Computed values

Formula & Space group & System & lab value & Method & Remark & Result \\
\hline
Na4AsBr & I4/mmm, no. 139 & under biaxial strain of -2% in the (001) plane & - & GGA-PBE & - & E(ε) − E(0) 4.137 meV atom⁻¹; average in-plane normal stress (+ tensile, − compressive) -0.903 GPa \\
GaAlN2 & P3m1, no. 156 & P3m1 site ordering, fraction of unlike pairs = 33% & - & PET-OMat-S (machine-learned potential) & - & formation enthalpy -0.99 eV atom⁻¹ \\
pyrargyrite Ag3SbS3 & R3c & - & volume = 21.94 Å³/atom (diffraction) & PET-OMat-S+D3(BJ) (machine-learned potential) & - & average volume per atom 21.3 Å³ per atom \\
Hf3ZrO8 & P-42m & -0.5% uniaxial strain along [001] & - & GGA-PBE & doubtful & mh* (harmonic average over directions) 1.826 m_e \\
PbSnSTe & Pmm2, no. 25 & under biaxial strain of -0.5% in the (001) plane & - & LDA & - & lattice constant a 4.240 Å; unit-cell edge length b 6.039 Å; unit cell dimension c 4.528 Å; ρ_calc 6.956 g/cm³; mean NN distance 2.876 Å; smallest first-neighbour distance of sulfur 2.716 Å \\
EuCo2Ge2 & I4/mmm, no. 139 & - & - & GGA-PBE & - & computed band gap 0.00 eV \\
TiSiN & I41md & +1.6% biaxial strain in the (001) plane, other dimensions held & - & r²SCAN & - & density of states N(E) averaged over approximately EF ± 0.2 eV 0.246 states/eV per atom; spin polarization P close to the Fermi level 37.28 %; maximum atom-resolved spin moment 0.758 Bohr magnetons; E(ε) − E(0) 6.316 meV atom⁻¹; average in-plane normal stress (+ tensile, − compressive) 5.495 GPa \\
1T-HfS2 & P-3m1, no. 164 & - & band gap = 1.9 eV & GW (G0W0 from PBE) & - & computed band gap 1.89 eV \\
Mg7S6Se & Imm2, no. 44 & - & - & r²SCAN & - & mh* (harmonic average over directions) 0.862 m_e \\
InGa2N3 & R3, no. 146 & under biaxial strain of +2.4% in the (0001) plane & - & GFN1-xTB (tight binding) & - & E(ε) − E(0) 8.701 meV atom⁻¹; average in-plane normal stress (+ tensile, − compressive) 3.942 GPa \\
CaY2CrO6 & R-3 & - & - & revPBE & - & net magnetization 0.20 μ_B/atom \\
NaLiMn4S8 & F-43m, no. 216 & P = 15 GPa & - & GGA-PBE & - & net magnetization 0.71 μ_B/atom \\
BiSbTe3 & - & freestanding sheet, biaxially strained in plane by +1.5% & - & GGA-PBEsol & - & E(ε) − E(0) 2.941 meV atom⁻¹; mean normal membrane stress (tension positive) 1.063 N/m \\
Ag2CO3 & P2_1/m, no. 11 & uniaxially strained by -2.4% along [010] & Ag2CO3 (P21/m): a = 4.852, b = 9.549, c = 3.254 Å (295 K, synchrotron X-ray powder diffraction, on the paper's own axes); unstrained Ag2CO3 (P21/m): density = 6077 kg/m³ (298 K) & r²SCAN & - & lattice constant a 3.180 Å; unit-cell edge length b 9.426 Å; unit cell dimension c 4.987 Å; ρ_calc 6.138 g/cm³; mean NN distance 1.596 Å; smallest first-neighbour distance of oxygen 1.286 Å \\
SnSiGe2 & P3m1, no. 156 & uniaxially strained by +2.4% along [1-100] & - & GGA-PBE & - & mean lateral strain ε_lat -0.496 % \\
LiNbS2 & P-6m2, no. 187 & -1.5% equibiaxial strain in (0001), other strain components zero & - & LAK & - & density of states N(E) averaged over approximately EF ± 0.4 eV 0.306 states/eV per atom \\
K2PbPBr & Cmmm & - & - & LDA & without LO-TO splitting & highest Γ-point phonon frequency 266 cm^-1 \\
Cd2HgZn3Se6 & P3m1, no. 156 & - & - & Stillinger-Weber (force field) & - & C44 21.65 GPa \\
WS3 & P4/nmm, no. 129 & - & - & PBE+D3(BJ) & - & average volume per atom 28.3 Å³ per atom \\
c-BN & - & under biaxial strain of -2.4% in the (001) plane & unstrained BN (cubic, F-43m): band gap = 6.2 eV (indirect) & HSEsol & - & computed band gap 5.41 eV \\
Tl6VNbO8 & Amm2, no. 38 & under biaxial strain of -0.8% in the (001) plane & - & GGA-PBE & - & E(ε) − E(0) 0.493 meV atom⁻¹; average in-plane normal stress (+ tensile, − compressive) -0.311 GPa \\
TaNbP2 & P-3m1, no. 164 & - & - & GGA-PBEsol & - & density of states N(E) averaged over approximately EF ± 0.2 eV 0.500 states/eV per atom \\
Nb4AlTe8 & F-43m, no. 216 & under biaxial strain of +1.5% in the (111) plane & - & optB88-vdW & - & average volume per atom 28.2 Å³ per atom \\
2H-GaAs & - & P = 2 GPa & GaAs (F-43m) at ambient pressure: volume = 22.59 Å³/atom (diffraction) & GGA-PBE & - & average volume per atom 23.3 Å³ per atom \\
CaFeO2 & P4/mmm & on the lattice of CaCuO2 & - & PW91+U & - & computed band gap 0.00 eV \\
FeAuGa2 & P4/mmm, no. 123 & - & - & GGA-PBE & doubtful: it includes the strain energy of another functional's geometry & formation enthalpy -0.03 eV atom⁻¹ \\
In2ScAlN4 & Cm, no. 8 & uniaxially strained by -2% along [100] & - & PET-OMat-S (machine-learned potential) & - & average volume per atom 14.1 Å³ per atom \\
AgGaSeTe & Cm, no. 8 & keeping the InGaSeTe lattice & - & rev-vdW-DF2 & - & mean NN distance 2.639 Å; average distance from the Ag site to its 4 nearest neighbors 2.799 Å \\
WMoO6 & Imma, no. 74 & - & - & r²SCAN & doubtful & mh* (harmonic average over directions) 1.601 m_e \\
NaAgCoO2 & C2/m, no. 12 & - & - & PBE+U & - & net magnetization 0.00 μ_B/atom \\
Fe9Co5Ni2 & P4/mmm, no. 123 & - & - & GGA-PBEsol & - & formation enthalpy 0.01 eV atom⁻¹ \\
NaLiTa2O6 & Cmmm, no. 65 & - & - & GGA-PBEsol & - & computed band gap 2.29 eV \\